IrVO₄ [P2₁]
functional: r²SCAN+U
volume: 10 Å³ per atom

(001)-oriented marcasite-type ruthenium dinitride surface
functional: r²SCAN
work function: 3.9 eV

La₂GeSi₃ [Imm2]
functional: HSE
calculated band gap: 0.0 eV

Ba4Au2Sc2HfO8 [I4/mmm]
functional: TASK
calculated excess of the least direct gap over the band gap in TASK: 0.51 eV

(112)-oriented NiPt₆Al surface [P4/mmm]
functional: r²SCAN
surface energy: 1.7 J/m²

(103)-oriented NiPd₂Pt₂ surface [P4/mmm]
functional: r²SCAN
surface energy: 1.9 J/m²

Ge₅O(AsO₄)₆ [R3̄c]
functional: r²SCAN+rVV10
bulk modulus: 66 GPa

W₂MoGe [P4/nmm]
functional: r²SCAN
shear modulus: 155 GPa
Young's modulus: 386 GPa

Cu₂GeSe₃ (copper germanium selenide) [Cc]
functional: HSE
calculated band gap: 0.6 eV
experiment: band gap = 0.81 eV (300 K, optical absorption edge)

SrSn₃O₇ [P1̄]
functional: HSE
calculated least direct gap: 2.74 eV
calculated band gap with spin-orbit coupling: 2.55 eV

NaLiZnSnS₄ [I4̄]
functional: r²SCAN+rVV10
density: 3.13 g/cm³
energy above competing phases: 68 meV/atom
cohesive energy: 3.50 eV/atom

(100)-oriented In₁₈GeSb₆S₃₅ surface [Pm]
functional: r²SCAN
remark: perhaps lowered by a distortion
surface energy: 0.2 J/m²